| crystal | space group | case | observed | functional | remark | result |
|---|---|---|---|---|---|---|
| 4H-tin disulfide | - | (0001)-plane biaxial strain: -0.8% | unstrained SnS2 (4-layer polytype, P63mc): band gap 2.22 eV (optical absorption) | HSE06 | doubtful: the step to a band edge, which was taken from another method's bands, may not hold here | calculated E_gap 1.97 eV |
| LaYAl2O6 | P4/mmm | - | - | r2SCAN | - | electron band mass 0.52 m0 |
| InAlN2 | I-42d | - | Al0.5In0.5N (alloy, wurtzite, P63mc): optical gap 2.56 eV (film, sputtered on sapphire, degenerate n-type 10^20-10^21 cm-3, Burstein-Moss shifted) | HSE06@PBE | - | calculated E_gap 2.51 eV |
| In4Se3S | P3m1 | - | - | PBEsol+D3 | doubtful: the gap is so narrow that the bands may be inverted | electron band mass 0.06 m0 |
| CsRbSn2Br6 | P4/mmm | +3% biaxial strain in the (100) plane | - | r2SCAN | - | volume 41.7 Å3/atom |
| HfZr2N3 | P-3m1 | - | - | PBE | - | DOS within ~0.2 eV of E_F 0.303 states/eV per atom |
| BaEu4Cl10 | I4/mmm | - | - | PBE+U | - | total magnetic moment per atom 1.87 μB/atom |
| orthorhombic lanthanum scandate | - | +3% axial strain in the [100] direction | unstrained LaScO3 (Pnma): volume 13.31 Å³/atom (diffraction) | PBEsol | - | volume 13.2 Å3/atom |